Simulation summary

According to DFT-PBEsol, In4N2PSb in P3m1 (-3% biaxial strain in the (0001) plane) (remark: doubtful) has a strain energy E_s of 13.38 meV/atom. At the HSE06+D3 level, Hf3S4Se2 in P31m shows a lattice parameter along the a axis of 6.327 Å, a c of 6.147 Å, a D_calc of 6.402 g/cc, an average distance from each atom to its closest neighbor of 2.558 Å and a mean bond length at the Hf site for 6-fold coordination of 2.574 Å. At the DFT-HSE06 level, AlGa2In2N5 in I-4m2 shows a theoretical smallest valence-to-conduction band gap at the same k-point of 1.972 eV and a directionally averaged hole effective mass (harmonic mean) of 0.387 m0. According to DFT-PBEsol, ThCr2Si2-type Rh2SrAs2 has a theoretical band-gap energy of 0.0 eV. At the DFT-HSE06 level, MoWTaAs3 in R3 (remark: doubtful: it includes the strain energy of another functional's geometry) shows a heat of formation of -0.3 eV per atom. At the DFT-r2SCAN level, W2P in I4/mcm (remark: without LO-TO splitting) shows a highest phonon wavenumber at q = 0 (without LO–TO splitting) of 395 cm^-1. According to DFT-r2SCAN, YTiB4 in Pmma (2 + 2 superlattice) has an electron-phonon coupling constant λ of 0.340 and a mean free path of electrons at 300 K of 9.421 nm. According to mBEEF, RuNbO4 in Cmmm (remark: doubtful: the cells may be in different spin or electronic states, so their differences needn't come from the stated change) has a DOS near E_F (about ±0.2 eV) of 0.605 states/eV per atom. Measurements on unstrained GaSe (hexagonal layered (beta), P63/mmc) find a highest zone-centre phonon of 306.4 cm⁻¹ (single crystal, Raman scattering). According to HSE06+D3(BJ), gallium selenide in P6_3/mmc (fixed GaS cell) (remark: without LO-TO splitting) has a highest phonon wavenumber at q = 0 (without LO–TO splitting) of 346 cm^-1. According to LAK, In2Al3As4Sb in R3m (remark: doubtful: it includes the strain energy of another functional's geometry) has a heat of formation of -0.4 eV per atom. At the DFT-r2SCAN level, Cu2MgGeTe4 in I-42m shows a heat of formation of -0.3 eV per atom. At the DFT-HSE06 level, AgNaSe in Cmme (fixed NaAgS cell) shows a theoretical smallest valence-to-conduction band gap at the same k-point of 3.171 eV.